Simulation summary

- ordered ReS1.5Te0.5 (P3m1, trigonal): DFT-PBE net spin moment 0.1 μB per atom
- ordered Zn0.25Cd0.75S (Cm, monoclinic), +1% uniaxial strain along [001]: PET-OMat-S (machine-learned potential) energy relative to the unstrained structure 0.424 meV per atom, tension-positive uniaxial stress 0.558 GPa
- MoHf (Cmmm, orthorhombic): DFT-PBE calculated density 12.41 g/cm^3, mean nearest-neighbour (NN) spacing 2.790 angstrom, a-axis length 3.353 angstrom, unit-cell edge length b 4.912 angstrom, c-axis length 4.461 angstrom, average Hf-site bond length (14 nearest neighbors) 3.074 angstrom
- RuIrPtNi (Pmmm): SevenNet-0 (machine-learned potential) lowest zone-centre optic mode frequency (negative when imaginary) 39.16 1/cm
- KLaSTe (R3m): PET-OMat-S (machine-learned potential) polycrystalline shear modulus in the Voigt-Reuss-Hill approximation 17.59 GPa, Young's modulus E in the Hill approximation 44.02 GPa, elastic constant C11 59.87 GPa, elastic constant C12 18.70 GPa, elastic constant C13 17.02 GPa, elastic constant C33 43.34 GPa
- SnHfS2Se2 (P3m1, trigonal), at 2 GPa: PBE0@PBE calculated E_gap 1.9 eV
- In6Se5S, sheet: DFT-r2SCAN E_vac − E_CBM 4.3 eV
- Si: PET-OMAD-S (machine-learned potential) cell volume per atom 20 Å^3/atom [lab value: volume = 20.02 Å³/atom (diffraction)]